Calculated properties

GGA-PBEsol predicts that TaSiC2 (P-6m2) (remark: without LO-TO splitting) has a maximum zone-center phonon frequency (no LO-TO splitting) of 783 1/cm.
PET-OMAD-S (machine-learned potential) gives TaNbC2 (P4/mmm) (remark: without LO-TO splitting) a maximum zone-center phonon frequency (no LO-TO splitting) of 606 1/cm.
GGA-PBEsol predicts that NaBiS2 (R-3m) (remark: without LO-TO splitting) has a maximum zone-center phonon frequency (no LO-TO splitting) of 253 1/cm.
MACE-MPA-0 (machine-learned potential) gives alpha′-Ag3In (Pm-3m) (-1.5% biaxial strain in the (001) plane, other dimensions held) (remark: without LO-TO splitting) a maximum zone-center phonon frequency (no LO-TO splitting) of 146 1/cm.
r²SCAN gives HfMoN (P3m1) (remark: without LO-TO splitting) a maximum zone-center phonon frequency (no LO-TO splitting) of 556 1/cm.
GGA-PBEsol gives B1 YN (remark: without LO-TO splitting) a maximum zone-center phonon frequency (no LO-TO splitting) of 190 1/cm.
PET-OMAD-S (machine-learned potential) predicts that CaAuAs (F-43m) (remark: without LO-TO splitting) has a maximum zone-center phonon frequency (no LO-TO splitting) of 209 1/cm.
PET-OMAD-S (machine-learned potential) gives Cr3Si-type Ta3Si (remark: without LO-TO splitting) a maximum zone-center phonon frequency (no LO-TO splitting) of 273 1/cm.
PET-OMAD-S (machine-learned potential) gives LaNi2Si2 (I4/mmm) (remark: without LO-TO splitting) a maximum zone-center phonon frequency (no LO-TO splitting) of 334 1/cm.
SevenNet-0 (machine-learned potential) gives tetragonal BaO2 (I4/mmm) (-1.2% biaxial strain in the (001) plane) (remark: without LO-TO splitting) a maximum zone-center phonon frequency (no LO-TO splitting) of 862 1/cm. Experimentally, unstrained BaO2 (I4/mmm) has a highest zone-centre phonon of 843 cm⁻¹ (powder, Raman).
GGA-PBEsol predicts that ScAlN2 (R-3m) (remark: without LO-TO splitting) has a maximum zone-center phonon frequency (no LO-TO splitting) of 680 1/cm.
GGA-PBE gives cubic SrF2 (Fm-3m) (at 12 GPa) (remark: without LO-TO splitting) a maximum zone-center phonon frequency (no LO-TO splitting) of 337 1/cm. In experiments on SrF2 (fluorite, Fm-3m) at ambient pressure, the highest zone-centre phonon is 383 cm⁻¹ (300 K).
PET-OMAD-S (machine-learned potential) gives ScCo2Si2 (I4/mmm) (remark: without LO-TO splitting) a maximum zone-center phonon frequency (no LO-TO splitting) of 493 1/cm.
GGA-PBEsol gives CdHgS2 (P-4m2) (remark: without LO-TO splitting) a maximum zone-center phonon frequency (no LO-TO splitting) of 279 1/cm.
GGA-PBEsol predicts that GaAlSb2 (P-4m2) (+2.25% biaxial strain in the (001) plane) (remark: without LO-TO splitting) has a maximum zone-center phonon frequency (no LO-TO splitting) of 314 1/cm.
r²SCAN predicts that NbMo2CN2 (P-6m2) (remark: without LO-TO splitting) has a maximum zone-center phonon frequency (no LO-TO splitting) of 673 1/cm.